Calculated properties

Q: What does DFT-PBEsol give for BeCdHgTe3 (No. 156)?
A: The hole eff. mass (directional harmonic avg.) is 0.127 m0, the Hill shear modulus is 17.18 GPa, the Young's modulus (Voigt–Reuss–Hill average) is 45.74 GPa, the elastic stiffness c11 is 66.19 GPa and the elastic stiffness c12 is 31.51 GPa.

Q: What does DFT-HSE06 give for LiAgGa2S4 (I-42m) (remark: without LO-TO splitting)?
A: The top zone-centre optical mode is 382 cm⁻¹.

Task: estimate the SOGGA11 result for Zr2As (No. 139) (at 8 gigapascals).
Answer: DOS near E_F (about ±0.2 eV) 0.545 states/eV per atom

Task: estimate the GFN1-xTB (tight binding) result for Pt8Pd (No. 139).
Answer: lowest Γ-point phonon frequency excluding acoustic modes (imaginary reported as negative) 74.26 cm⁻¹

Task: estimate the rVV10 result for NO2 (No. 204) (at 2 gigapascals).
Answer: atomic volume 11.5 Å³ per atom
In experiments on NO2 (Im-3) at ambient pressure, the volume is 12.94 Å³/atom (100 K, diffraction).

Q: What does DFT-PBEsol give for SnGe (Cm)?
A: The lowest Γ-point phonon frequency excluding acoustic modes (imaginary reported as negative) is 25.30 cm⁻¹.

Q: What does PET-OMat-S (machine-learned potential) give for MgScCoNi3 (No. 160)?
A: The Hill shear modulus is 64.14 GPa, the Young's modulus (Voigt–Reuss–Hill average) is 165.3 GPa, the largest normal-mode wavenumber at the simulation cell's Brillouin-zone center is 338.3 cm⁻¹, the enthalpy of mixing ΔH_mix from the F-43m end members MgScNi4 and MgScCo4 is 23.88 meV/atom, the Poisson's ratio ν_H in the Hill approximation is 0.288 and the longitudinal acoustic velocity (polycrystalline average) is 5.842 km s⁻¹.

Task: estimate the PET-OMat-S (machine-learned potential) result for AuBiS2 (R-3m) (-0.75% biaxial strain in the (0001) plane).
Answer: E(ε) − E(0) 0.436 meV/atom and average in-plane normal stress (+ tensile, − compressive) -0.317 GPa

Q: What does PET-MAD-S 1.6+D3(BJ) (machine-learned potential) give for Sn3S5Se (No. 8)?
A: The bulk modulus B_0 is 39 GPa.

Q: What does rVV10 give for TaTiSi2C4 (P3m1)?
A: The DOS near E_F (about ±0.2 eV) is 0.298 states/eV per atom.

Q: What does PET-OMAD-S (machine-learned potential) give for HfTiSn2C4 (No. 156) ((11-20)-plane biaxial strain: -3%)?
A: The atomic volume is 14.7 Å³ per atom.

Task: estimate the DFT-r2SCAN result for Ta2O5 (No. 12) ((100)-plane biaxial strain: -1%).
Answer: atomic volume 17.3 Å³ per atom
When unstrained Ta2O5 (Pmmm) is measured, the volume is 12.73 Å³/atom (diffraction).

Q: What does DFT-r2SCAN give for YMn2SnSi (No. 63) (remark: doubtful: the cells may be in different spin or electronic states, so their differences needn't come from the stated change)?
A: The atomic volume is 19.7 Å³ per atom.

Task: estimate the Stillinger-Weber (force field) result for Zn4SSe2Te (Pmm2).
Answer: atomic volume 23.6 Å³ per atom

Q: What does DFT-r2SCAN give for Ca3SSe2 (P-3m1) (at 1 GPa)?
A: The lowest Γ-point phonon frequency excluding acoustic modes (imaginary reported as negative) is 102.1 cm⁻¹, the mean phonon thermal conductivity κ_ph at a temperature of 300 K is 9.947 W/m·K, the phonon thermal conductivity κ_ph in the plane normal to c at 300 K is 10.37 W/m·K, the lattice thermal conductivity κ_L along c at 300 K is 9.094 W/m·K and the isotopically pure lattice thermal conductivity κ_pure at 300 K, averaged over x, y and z is 10.57 W/m·K.

Task: estimate the r2SCAN+SOC result for Ta3Mo5 (Im-3m) (remark: doubtful: it includes the strain energy of another functional's geometry).
Answer: ΔH_f -0.17 eV atom⁻¹

Q: What does PET-OMat-S (machine-learned potential) give for NbNi3 (No. 59) ((010)-plane biaxial strain: +1.6%)?
A: The atomic volume is 12.6 Å³ per atom.
As measured, unstrained NbNi3 (Pmmn) has a volume of 12.44 Å³/atom (diffraction).

Q: What does DFT-r2SCAN give for Sc4S3O4 (No. 38)?
A: The largest normal-mode wavenumber at the simulation cell's Brillouin-zone center is 601.1 cm⁻¹.

Q: What does DFT-PBEsol give for Rb2CaThO4 (P2/m)?
A: The atomic volume is 18.1 Å³ per atom.

Q: What does PET-OMat-S (machine-learned potential) give for Y6SbAs3Se2 (C2)?
A: The bulk modulus B_0 is 71 GPa.

Task: estimate the r2SCAN+D3(BJ) result for Zr2SSe2Te (No. 156) (lattice fixed to that of Sn2SSe2Te) (remark: without LO-TO splitting).
Answer: top zone-centre optical mode 294 cm⁻¹

Q: What does DFT-r2SCAN give for InAl4AsSb4 (No. 160)?
A: The lowest Γ-point phonon frequency excluding acoustic modes (imaginary reported as negative) is 32.30 cm⁻¹.

Q: What does DFT-r2SCAN give for MgCdC2N4 (No. 166) (1/1 SL) (remark: doubtful: two programs disagree under PBEsol)?
A: The lattice thermal conductivity κ_L along c at 300 K is 6.965 W/m·K.

Task: estimate the DFT-PBEsol result for Ta2IrCo5 (Amm2).
Answer: DOS near E_F (about ±0.2 eV) 0.865 states/eV per atom, Hill shear modulus 141.9 GPa, Young's modulus (Voigt–Reuss–Hill average) 365.4 GPa, Poisson's ratio ν_H in the Hill approximation 0.288, longitudinal acoustic velocity (polycrystalline average) 5.733 km s⁻¹ and v_t (polycrystal) 3.130 km s⁻¹

Task: estimate the DFT-HSE06 result for Sc2GeO (No. 194).
Answer: calculated energy gap 0.00 eV

Q: What does EAM (force field) give for Ti5MoCo4 (P4/mmm) (remark: without LO-TO splitting)?
A: The top zone-centre optical mode is 268 cm⁻¹.

Q: What does DFT-r2SCAN give for ordered Ta2.5Nb0.5C2 (No. 83) (at 6 gigapascals) (remark: without LO-TO splitting)?
A: The top zone-centre optical mode is 578 cm⁻¹.

Q: What does DD-r2SCANH give for w-BN (No. 186) (-3% strain applied along the [11-20] axis)?
A: The calculated energy gap is 7.10 eV.
When unstrained BN (hexagonal, P63/mmc) is measured, the band gap is 6.4 eV (approximate).

Task: estimate the PET-OMAD-S (machine-learned potential) result for ordered Si0.1Ge0.9 (No. 119) (+0.8% strain applied along the [110] axis).
Answer: E(ε) − E(0) 0.371 meV/atom and applied uniaxial stress (σ > 0 for tension) 0.652 GPa

Task: estimate the SevenNet-l3i5 (machine-learned potential) result for Ca2AuZn6 (P-3m1).
Answer: bulk modulus B_0 58 GPa

Task: estimate the DFT-PBEsol result for Ba2CuO2F (No. 166) ((0001)-plane biaxial strain: +1%).
Answer: atomic volume 21.1 Å³ per atom

Q: What does optB86b-vdW+U+SOC give for GdVO4 (P4/nbm) (-1% uniaxial strain along [110])?
A: The calculated energy gap is 2.41 eV.